{"compound": "SrPt3B", "space_group": "P4mm", "method": "SCAN", "remark": "doubtful: it includes the strain energy of another functional's geometry", "formation energy [eV per atom]": -0.71}
{"compound": "AgCdHgBSe4", "space_group": "I-4", "system": "uniaxial [100] strain of +1%", "method": "GW (G0W0 from r2SCAN)", "theoretical band gap [eV]": 0.78}
{"compound": "cubic perovskite potassium niobium oxide", "system": "uniaxial [001] strain of -1%", "method": "r2SCAN+D3(BJ)-ATM", "energy relative to the unstrained cell [meV/atom]": 1.669, "uniaxial stress, positive in tension [GPa]": -4.274}
{"compound": "nickel", "system": "uniaxial [111] strain of +0.75%", "method": "r2SCAN", "lattice constant a [Å]": 3.483, "density [g/cm³]": 9.230, "mean distance to the nearest neighbour [Å]": 2.455, "shortest distance from Ni to its first shell of neighbours [Å]": 2.455, "longest distance from Ni to its first shell of neighbours [Å]": 2.470, "mean transverse strain [%]": -0.169, "experiment": "unstrained Ni (cubic close-packed, Fm-3m): density = 8.902 g/cm³ (298 K); unstrained Ni (fcc, Fm-3m): a = 3.524 Å"}
{"compound": "SiSn", "space_group": "F-43m", "method": "PBEsol", "theoretical band gap [eV]": 0.48}
{"compound": "Nb3WAl2B2", "space_group": "P3m1", "method": "LDA", "volume [Å³ per atom]": 14.3}
{"compound": "Cd3HgS3Se", "space_group": "P4/mmm", "method": "LDA+SOC", "density of states within about 0.2 eV of the Fermi level [states/eV per atom]": 0.183}
{"compound": "Sn6Ge5Si5", "space_group": "P3m1", "system": "+2% biaxial strain in the (0001) plane", "method": "PBEsol", "energy relative to the unstrained cell [meV/atom]": 8.617, "mean in-plane stress, positive in tension [GPa]": 2.665}
{"compound": "Pd3Cu2", "space_group": "R-3m", "method": "r2SCAN", "lattice constant a [Å]": 2.707, "lattice constant c [Å]": 32.36, "density [g/cm³]": 10.83, "mean distance to the nearest neighbour [Å]": 2.581}
{"compound": "ZnMoF6", "space_group": "R-3", "method": "N12", "remark": "doubtful: it includes the strain energy of another functional's geometry", "formation energy [eV per atom]": -2.44}
{"compound": "HfZr2SiC4", "space_group": "P3m1", "system": "at p = 5 GPa", "method": "HSE06", "electron effective mass [electron masses]": 0.52}
{"compound": "wolframite-type indium orthotantalate", "method": "WC", "electron effective mass [electron masses]": 1.01}
{"compound": "iridium(IV) sulfide", "space_group": "R-3m", "method": "MN12-L", "remark": "doubtful: the average over energy may be far from the value at the Fermi level itself, and can even change the other way", "density of states within about 0.2 eV of the Fermi level [states/eV per atom]": 0.847}
{"compound": "FeCo2B", "space_group": "Pnma", "system": "-0.5% biaxial strain in the (100) plane", "method": "r2SCAN", "density of states within about 0.4 eV of the Fermi level [states/eV per atom]": 0.694, "spin polarisation near the Fermi level [%]": -60.09, "largest spin moment on one atom [μB]": 2.743}
{"compound": "VMo3S7Se", "space_group": "Cm", "system": "-3% uniaxial strain along [001]", "method": "LDA", "theoretical band gap [eV]": 0.00}
{"compound": "Pt3Ag7", "space_group": "Amm2", "method": "MACE-MPA-0 (machine-learned potential)", "volume [Å³ per atom]": 17.1}
{"compound": "Ag3TlGa2S6", "space_group": "I-4", "method": "HSE06", "theoretical band gap [eV]": 1.44}
{"compound": "In2Al3As3Sb2", "space_group": "Imm2", "method": "PBEsol", "volume [Å³ per atom]": 27.3}
{"compound": "Ga2ScB3N6", "space_group": "P-62m", "system": "lattice fixed to that of Ga2AlB3N6", "method": "SOGGA", "remark": "doubtful", "electron effective mass [electron masses]": 1.30}
{"compound": "Pt7Al", "space_group": "Fm-3m", "method": "LDA", "remark": "doubtful: the average over energy may be far from the value at the Fermi level itself, and can even change the other way", "density of states within about 0.2 eV of the Fermi level [states/eV per atom]": 1.093}
{"compound": "Ta3Mo5", "space_group": "Imm2", "method": "r2SCAN+rVV10", "density of states within about 0.2 eV of the Fermi level [states/eV per atom]": 0.470}
{"compound": "RbLiHgTe2", "space_group": "I-4m2", "method": "MS0", "theoretical band gap [eV]": 0.89}
{"compound": "VPt4Ni3Si4", "space_group": "Pm", "method": "SevenNet-0 (machine-learned potential)", "volume [Å³ per atom]": 13.2}
{"compound": "K2Rb2TeSe", "space_group": "Imma", "method": "r2SCAN", "remark": "doubtful: it includes the strain energy of another functional's geometry", "formation energy [eV per atom]": -1.24}
{"compound": "C8H18N2Te4", "space_group": "C2/m", "system": "-1.5% biaxial strain in the (100) plane", "method": "TASK", "theoretical band gap [eV]": 1.28}
{"compound": "C10H12N2O4", "space_group": "P-1", "method": "rVV10", "volume [Å³ per atom]": 8.6, "experiment": "volume = 9.23 Å³/atom (294 K, diffraction)"}
{"compound": "Sr4GeSeI2", "space_group": "P2/m", "method": "r2SCAN", "median energy of the optical transitions [eV]": 3.445}
{"compound": "Ba2Mg2Sb2O", "space_group": "I4/mmm", "method": "r2SCAN", "density [g/cm³]": 5.072, "mean distance to the nearest neighbour [Å]": 2.672, "lattice constant a [Å]": 4.696, "lattice constant c [Å]": 17.31, "mean distance from the Mg site to its 2 nearest neighbours [Å]": 2.348}
{"compound": "BaSrGa2", "space_group": "C2", "method": "PET-MAD-S 1.6 (machine-learned potential)", "shear modulus (Hill average) [GPa]": 11.41, "Young's modulus (Hill average) [GPa]": 29.35, "highest zone-centre vibration of the computed cell [cm⁻¹]": 216.1, "energy relative to the Cmcm order [meV/atom]": 9.175, "Poisson's ratio (Hill average)": 0.286, "longitudinal speed of sound in a polycrystal [km/s]": 3.029}
{"compound": "ZnNbVO6", "space_group": "Cm", "system": "uniaxial [100] strain of +1%", "method": "rSCAN", "theoretical band gap [eV]": 2.75}
{"compound": "HfMn2Ni9", "space_group": "I4/mmm", "system": "I4/mmm-type order, 56% pairs of dissimilar atoms", "method": "PBEsol", "volume [Å³ per atom]": 11.3}
{"compound": "K2CaPbI6", "space_group": "Fm-3m", "method": "HSE06", "theoretical band gap [eV]": 3.83}